Q: What does r2SCAN0 give for rocksalt RbBr?
A: The unit-cell parameter a is 6.910 angstrom.
In experiments on it, a = 6.88 Å (rock salt).

Task: estimate the SCAN result for CrBaO4 in Pnma.
Answer: unit-cell parameter a 9.086 angstrom, b-axis lattice constant 5.511 angstrom and lattice parameter c 7.320 angstrom
As measured, CrBaO4 (Pnma) has a = 9.117, b = 5.526, c = 7.335 Å (powder X-ray diffraction at ambient conditions, on the paper's own axes).

Q: What does r2SCAN+rVV10 give for FeLa4Sb2S10 in Pbcm?
A: The unit-cell parameter a is 15.037 angstrom, the b-axis lattice constant is 7.627 angstrom and the lattice parameter c is 13.276 angstrom.
Experiment gives FeLa4Sb2S10 (Pbcm) a = 15.066, b = 7.59, c = 13.341 Å (293 K, diffraction, on the paper's own axes).

Q: What does BLYP give for AlB2-type ThSi2?
A: The unit-cell parameter a is 4.211 angstrom and the lattice parameter c is 4.238 angstrom.
In the lab, it shows a = 4.136, c = 4.126 Å (X-ray diffraction).

Q: What does HSE06+D3 give for hematite (Fe2O3)?
A: The unit-cell parameter a is 5.008 angstrom and the lattice parameter c is 13.677 angstrom.
As measured, it has a = 5.035, c = 13.758 Å (corundum (alpha), hexagonal setting, literature diffraction).

Task: estimate the vdW-DF2 result for TlSe-type InTlSe2.
Answer: unit-cell parameter a 8.527 angstrom and lattice parameter c 7.212 angstrom
In experiments on it, a = 8.075 Å.

Q: What does GGA-PBE give for orthopyroxene MnGeO3?
A: The unit-cell parameter a is 5.533 angstrom, the b-axis lattice constant is 19.491 angstrom and the lattice parameter c is 9.422 angstrom.
In the lab, MnGeO3 (Pbca) shows a = 5.477, b = 19.267, c = 9.248 Å (diffraction, on the paper's own axes).

Task: estimate the B3LYP result for corundum-type Cr2O3.
Answer: unit-cell parameter a 4.991 angstrom and lattice parameter c 13.712 angstrom
When it is measured, a = 4.961, c = 13.599 Å.